Q: What does r2SCAN+rVV10 give for Sr3LaP3 (space group P213) (remark: without LO-TO splitting)?
A: The highest optical phonon frequency at Γ is 273 1/cm.

In the lab, K2PtC2 (P-3m1) shows a highest zone-centre phonon of 1840 cm⁻¹ (powder, Raman).
Task: estimate the r2SCAN result for K2PtC2 (space group P-3m1) (remark: without LO-TO splitting).
Answer: highest optical phonon frequency at Γ 1852 1/cm

Q: What does r2SCAN give for Si2(CN2)N2 (space group Aea2) (remark: without LO-TO splitting)?
A: The highest optical phonon frequency at Γ is 2333 1/cm.

Q: What does r2SCAN give for Eu3GaO6 (space group Cmc21) (remark: without LO-TO splitting)?
A: The highest optical phonon frequency at Γ is 649 1/cm.

Q: What does r2SCAN+U give for MgMnSnF6 (space group P312) (remark: has imaginary modes; without LO-TO splitting)?
A: The highest optical phonon frequency at Γ is 426 1/cm.

Q: What does r2SCAN+rVV10 give for Mg4MnSe5 (space group Cm) (remark: without LO-TO splitting)?
A: The highest optical phonon frequency at Γ is 318 1/cm.

Q: What does r2SCAN+rVV10 give for Rb3BP2 (space group C2/c) (remark: without LO-TO splitting)?
A: The highest optical phonon frequency at Γ is 1136 1/cm.

Q: What does r2SCAN give for filled beta-Mn-type Mo3Pd2N (remark: without LO-TO splitting)?
A: The highest optical phonon frequency at Γ is 540 1/cm.

Task: estimate the r2SCAN result for Al7BN8 (space group Cm) (remark: without LO-TO splitting).
Answer: highest optical phonon frequency at Γ 823 1/cm

Q: What does r2SCAN+rVV10 give for Ba3Sr3As4P2 (space group P-62m) (remark: without LO-TO splitting)?
A: The highest optical phonon frequency at Γ is 444 1/cm.

Q: What does r2SCAN+rVV10 give for K7Fe5S10 (space group C2/c) (remark: without LO-TO splitting)?
A: The highest optical phonon frequency at Γ is 391 1/cm.

In experiments on BiFeO3 (rhombohedral R3c), the highest zone-centre phonon is 525 cm⁻¹ (bulk sample, E mode, Raman spectroscopy).
Task: estimate the r2SCAN+U result for BiFeO3 (space group C2/c) (remark: without LO-TO splitting).
Answer: highest optical phonon frequency at Γ 646 1/cm